Computed values

Crystal & Space group & Theory & Remark & Result & experiment \\
\hline
MgAgCu2 & I-4m2 & PET-OMAD-S (machine-learned potential) & - & C44 58.37 GPa; Poisson's ratio (Voigt–Reuss–Hill average) 0.384 & - \\
Ta3W2Mo & P4/mmm & SevenNet-l3i5 (machine-learned potential) & - & C44 63.95 GPa; Poisson's ratio (Voigt–Reuss–Hill average) 0.393; polycrystalline longitudinal sound velocity 4.480 km s⁻¹; polycrystalline shear wave velocity 1.879 km s⁻¹; Debye temperature from elastic constants 246.0 K & - \\
Au2In4Pd & R-3m, no. 166 & PET-OMat-S (machine-learned potential) & - & C44 25.87 GPa; Poisson's ratio (Voigt–Reuss–Hill average) 0.397 & - \\
LuZrZn6 & P-6m2 & MACE-MPA-0 (machine-learned potential) & doubtful: the cell is unstable against strain in DFT & C44 40.06 GPa; Poisson's ratio (Voigt–Reuss–Hill average) 0.404 & - \\
HfPdTiZr & P4mm, no. 99 & SevenNet-0 (machine-learned potential) & - & C44 3.58 GPa; Poisson's ratio (Voigt–Reuss–Hill average) 0.469; polycrystalline longitudinal sound velocity 3.932 km s⁻¹; polycrystalline shear wave velocity 0.958 km s⁻¹; Debye temperature from elastic constants 121.3 K & - \\
PdAgZnIn & F-43m & HSE06 & - & C44 50.03 GPa; Poisson's ratio (Voigt–Reuss–Hill average) 0.395 & - \\
Hg2Mg4SeTe5 & P3m1 & MACE-MPA-0 (machine-learned potential) & - & C44 11.49 GPa; Poisson's ratio (Voigt–Reuss–Hill average) 0.330; polycrystalline longitudinal sound velocity 3.247 km s⁻¹; polycrystalline shear wave velocity 1.636 km s⁻¹; Debye temperature from elastic constants 167.7 K & - \\
Cu5W & P-62m, no. 189 & PET-OMAD-S (machine-learned potential) & - & C44 51.90 GPa; Poisson's ratio (Voigt–Reuss–Hill average) 0.336; polycrystalline longitudinal sound velocity 4.840 km s⁻¹; polycrystalline shear wave velocity 2.404 km s⁻¹; Debye temperature from elastic constants 349.6 K & - \\
alpha2-trititanium aluminide & - & r²SCAN & - & C44 66.09 GPa; Poisson's ratio (Voigt–Reuss–Hill average) 0.279; polycrystalline longitudinal sound velocity 6.937 km s⁻¹; polycrystalline shear wave velocity 3.843 km s⁻¹; Debye temperature from elastic constants 500.1 K & C44 = 64.1 GPa (single crystal, rectangular parallelepiped resonance), Poisson's ratio = 0.31 (polycrystal, 298 K), Debye temperature = 495 K (polycrystal, calorimetric, specific heat) \\
GeH6Na2O6 & R-3, no. 148 & PBEsol & - & C44 28.29 GPa & - \\
LaPtZn & P-6m2 & HSE06 & - & C44 16.41 GPa & - \\
Mn4BC & I422 & SevenNet-l3i5 (machine-learned potential) & - & C44 74.39 GPa; Poisson's ratio (Voigt–Reuss–Hill average) 0.311; polycrystalline longitudinal sound velocity 6.665 km s⁻¹; polycrystalline shear wave velocity 3.487 km s⁻¹; Debye temperature from elastic constants 564.4 K & - \\
Ti2Sn3C5 & P3m1 & PET-MAD-S 1.6 (machine-learned potential) & - & C44 81.59 GPa; Poisson's ratio (Voigt–Reuss–Hill average) 0.282; polycrystalline longitudinal sound velocity 6.394 km s⁻¹; polycrystalline shear wave velocity 3.524 km s⁻¹; Debye temperature from elastic constants 477.8 K & - \\
Ce2O2Te & P-3m1 & MACE-MPA-0 (machine-learned potential) & - & C44 61.27 GPa; Poisson's ratio (Voigt–Reuss–Hill average) 0.252; polycrystalline longitudinal sound velocity 4.499 km s⁻¹; polycrystalline shear wave velocity 2.592 km s⁻¹; Debye temperature from elastic constants 310.8 K & - \\
Ni3Si2Zn & P6/mmm, no. 191 & MACE-MPA-0 (machine-learned potential) & - & C44 70.92 GPa; Poisson's ratio (Voigt–Reuss–Hill average) 0.267; polycrystalline longitudinal sound velocity 6.560 km s⁻¹; polycrystalline shear wave velocity 3.700 km s⁻¹; Debye temperature from elastic constants 516.4 K & - \\
AsK4Na2P & P-6m2, no. 187 & SevenNet-l3i5 (machine-learned potential) & - & C44 10.16 GPa; Poisson's ratio (Voigt–Reuss–Hill average) 0.278; polycrystalline longitudinal sound velocity 3.877 km s⁻¹; polycrystalline shear wave velocity 2.150 km s⁻¹; Debye temperature from elastic constants 224.5 K & - \\